First-principles data

optB88-vdW run on Zr3CN2 (No. 12) finished: mean atomic volume = 12.6 Å3/atom
DFT-PBEsol run on Al3P2As (No. 44) finished: computed smallest direct gap = 1.482 eV
SevenNet-l3i5 (machine-learned potential) run on Li2LuInO4 (No. 119) finished: formation energy from the elements = -2.37 eV/atom
DFT-PBE run on Fe2S3 (No. 167), (0001) plane strained biaxially by -0.8% finished: strain perpendicular to the (0001) plane = 0.728 %
DFT-PBEsol run on In4GaAlP6 (No. 8), -3% [100] uniaxial strain finished: unit-cell parameter a = 17.16 Å, cell length b = 4.094 Å, c = 8.179 Å, D_calc = 4.406 g/cc, nearest-neighbor distance averaged over all atoms = 2.450 Å, shortest bond length from P to its first coordination sphere = 2.383 Å
PET-OMat-S (machine-learned potential) run on cubic Na2S, (001) plane strained biaxially by +1.6% finished: minimum optical phonon frequency ω_min at the Γ point (imaginary modes negative) = 170.5 cm-1
DFT-PBE run on NiCuAl6 (No. 187) finished: DOS within ~0.2 eV of E_F = 0.495 states/eV per atom
DFT-PBEsol run on ordered MnS0.5Te0.5 (No. 166), +1.2% [0001] uniaxial strain finished: mean atomic volume = 18.1 Å3/atom
PBEsol+D3(BJ) run on rhombohedral Sb (remark: doubtful) finished: DOS within ~0.2 eV of E_F = 0.086 states/eV per atom
PBE+D3 run on hexagonal GaP, (0001) plane strained biaxially by +0.75% finished: mean atomic volume = 21.2 Å3/atom; vs lab value: unstrained GaP (F-43m): volume 20.24 Å³/atom (diffraction)
DFT-r2SCAN run on NaLaHf2O6 (No. 121) finished: formation energy from the elements = -3.61 eV/atom
DFT-PBE run on In2GaAs3 (No. 44) finished: formation energy from the elements = -0.28 eV/atom